Computed values

tetragonal vanadium selenide V3Se2 (I4/mmm) (lattice parameters set to V3Te2 values) was studied in HSE06+D3(BJ), where its density of electronic states g(E) within roughly 0.2 eV on either side of the Fermi level equals 0.388 states/eV per atom.

tetragonal hafnium copper silicide HfCuSi2 (P4/nmm) (-1.2% isotropic strain within the (001) plane) was studied in MGGAC, where its density of electronic states g(E) within roughly 0.2 eV on either side of the Fermi level equals 0.355 states/eV per atom.

Within LDA, orthorhombic Mn3Ga2Al intermetallic (Cmmm) is found to have a net magnetization of 1.19 Bohr magnetons per atom.

rock-salt strontium monoxide (Fm-3m) was studied in PBEsol+D3(BJ), where its volume per atom equals 16.5 Å³/atom. As measured, it has a volume of 17.01 Å³/atom (diffraction).

orthorhombic AlBNP (Pmm2) was studied in LDA, where its volume per atom equals 10.8 Å³/atom.

Within r²SCAN+SOC, rhombohedral SrMgInZn intermetallic (R3m) is found to have a calculated band gap of 0.00 eV.

Within r2SCAN, rhombohedral cadmium zinc sulfide CdZnS2 (R3m) ([0001]–[11-20] shear strain: +4.5%) is found to have a lowest optical-branch frequency at the BZ center (negative for an imaginary mode) of 31.92 cm⁻¹.

Within r2SCAN, In2AlNP2 (P3m1) is found to have a lowest optical-branch frequency at the BZ center (negative for an imaginary mode) of 49.29 cm⁻¹.

tetragonal SrMgTaPt2 intermetallic (I-4m2) was studied in MACE-MPA-0 (machine-learned potential), where its volume per atom equals 22.0 Å³/atom.

Within SOGGA, rhombohedral scandium indium aluminum nitride Sc2In2AlN5 (R-3m) is found to have a lowest optical-branch frequency at the BZ center (negative for an imaginary mode) of 95.61 cm⁻¹.

RbMgP (P4/nmm) was studied in TASK, where its directionally averaged hole effective mass (harmonic mean) equals 0.865 mₑ.

monoclinic InAl2GaBAs5 (Cm) was studied in HSE06, where its calculated band gap equals 1.27 eV.

orthorhombic Co6Zn3Si2Ge (Cmmm) (+2% isotropic strain within the (001) plane) was studied in HSE12, where its density of electronic states g(E) within roughly 0.4 eV on either side of the Fermi level equals 0.285 states/eV per atom, its ΔE vs. the undeformed cell equals 9.395 meV per atom and its ⟨σ∥⟩ (tension positive) equals 6.835 GPa.

Rb4Li4TeSe3 (I4mm) was studied in M08-HX, where its calculated band gap equals 4.75 eV.

Within PET-OMAD-S (machine-learned potential), trigonal calcium magnesium telluride Ca2MgTe3 (P-3m1) is found to have a bulk modulus B0 of 43 GPa.

rhombohedral Tl3AsSe3 (thallium arsenic selenide) (R3m) (pressurized to 1 GPa) was studied in PBEsol (remark: without LO-TO splitting), where its highest optical phonon frequency at Γ equals 234 cm⁻¹.

tetragonal HfPd3Zn2 intermetallic (P4/mmm) was studied in MACE-MPA-0 (machine-learned potential), where its volume per atom equals 15.9 Å³/atom.

trigonal silver mercury bismuth fluoride AgHgBiF6 (P3) was studied in evGW@r²SCAN, where its calculated Eg^dir equals 5.542 eV.

orthorhombic scandium indium nitride Sc3InN4 (Cmmm) (+4.5% isotropic strain within the (001) plane) was studied in r2SCAN, where its a-axis lattice constant equals 6.692 Å, its cell parameter along the b axis equals 9.543 Å, its unit cell dimension c equals 3.165 Å, its calculated density equals 5.024 g/cm3, its mean nearest-neighbor separation equals 2.295 Å and its shortest N–X distance (X in the first shell) equals 2.271 Å.

Within HSE06, TiO (P-62m) (+1.5% biaxial strain in the (0001) plane) is found to have a lowest optical-branch frequency at the BZ center (negative for an imaginary mode) of 257.8 cm⁻¹.

beta-beryllium monoxide ([110] axis strained by +2%, remaining dimensions unchanged) was studied in HSE06, where its calculated Eg^dir equals 9.016 eV, its ΔE vs. the undeformed cell equals 3.475 meV per atom and its uniaxial stress σ (positive in tension) equals 7.791 GPa. When unstrained BeO (wurtzite, P63mc) is measured, the band gap is 10.6 eV.

MgHgTe2 (C2/m) was studied in PET-MAD-S 1.6 (machine-learned potential) (remark: without LO-TO splitting), where its highest optical phonon frequency at Γ equals 224 cm⁻¹.

L12 Al3Y (Pm-3m) was studied in HSE12, where its volume per atom equals 19.0 Å³/atom.

AlZn3 (R-3m) (+1.5% biaxial strain in the (0001) plane) was studied in PET-OMat-S (machine-learned potential), where its ΔE vs. the undeformed cell equals 0.054 meV per atom and its ⟨σ∥⟩ (tension positive) equals -0.150 GPa.